When the (10-10) surface of R8 Si [R-3] (8.9 Å film, hydrogen-capped) is calculated with PET-OMat-S (machine-learned potential), the surface energy referenced to the bulk and molecular H2 is 0.013 J/m². When the (11-20) surface of PbSnSSe [R3m] (12.6 Å film) is calculated with HSE, the calculated energy band gap is 1.65 eV. We ran GGA-PBEsol on Ge2NbSi2Ti [C2] and found that its density of states N(E) averaged over approximately EF ± 0.2 eV is 0.275 states/eV per atom. When a sheet of CoNiBr4 [C2/m] (2 layers) is calculated with LDA, the maximum local spin moment is 2.371 μB. When the (100) surface of TaAs [I41md] (6.9 Å film) is calculated with GGA-PBE, the ⟨dNN⟩ is 2.576 Å, the film thickness t from the outermost nuclear positions is 5.652 Å and the minimum nearest-neighbour distance is 2.473 Å. We ran r²SCAN on Ge2Si2TiZr [C2] and found that its density of states N(E) averaged over approximately EF ± 0.4 eV is 0.336 states/eV per atom. When a sheet of 2H-tin disulfide [P-3m1] (1-layer slab) is calculated with PBE+D3, the conduction band minimum below the vacuum level is 5.23 eV. Experiment gives SnS2 (P-3m1) an electron affinity of 4.16 eV (single crystal, 300 K, slight surface contamination, possible band bending, XPS and IPES). We ran MACE-MPA-0+D3(BJ) (machine-learned potential) on MgO12Si2Sn2Zn3 [R3] and found that its polycrystalline shear modulus in the Voigt-Reuss-Hill approximation is 46.58 GPa, its VRH-averaged elastic modulus E is 126.8 GPa, its C11 is 311.7 GPa, its C12 is 136.6 GPa, its C13 is 71.98 GPa and its C33 is 222.2 GPa. When O8Te3Zn2 [C2/c] is calculated with MACE-MPA-0 (machine-learned potential), the volume is 15.5 Å3/atom. Experiment gives it a volume of 14.82 Å³/atom (diffraction). When the (10-10) surface of TiZr2N3 [P-3m1] (5.5 Å film) is calculated with GGA-PBE, the ⟨dNN⟩ is 2.042 Å, the film thickness t from the outermost nuclear positions is 4.212 Å and the minimum nearest-neighbour distance is 1.931 Å. We ran GGA-PBE on a neutral Si vacancy in zinc-blende SiGe [F-43m] (54-atom cell, Ge-rich) (remark: doubtful) and found that its energy of formation is 2.10 eV. We ran r²SCAN on the H-lanthanum borate(010) surface (film thickness 5.1 Å) (remark: doubtful: it includes the strain energy of another functional's geometry) and found that its γ_surf is 1.13 J/m².